Simulation summary

[GGA-PBE] rock salt magnesium sulfide: mean atomic volume = 17.9 Å³/atom; vs lab value: volume 17.61 Å³/atom (diffraction)
[PET-MAD-S 1.6 (machine-learned potential)] Ta3WC2 in P3m1, no. 156: formation energy from the elements = -0.56 eV atom⁻¹
[GGA-PBEsol] NbRu2Al in P4/mmm, no. 123: lowest q = 0 optical phonon frequency ν_opt (minus sign if imaginary) = 163.1 1/cm, ab-plane electron-phonon resistivity at room temperature = 19.10 μΩ-cm, c-axis resistivity due to electron-phonon scattering at room temperature = 7.160 μΩ-cm, λ = 0.141, electronic mean free path ℓ at room temperature = 26.58 nm
[PET-OMAD-S (machine-learned potential)] half-Heusler ScNiSb: mean atomic volume = 18.3 Å³/atom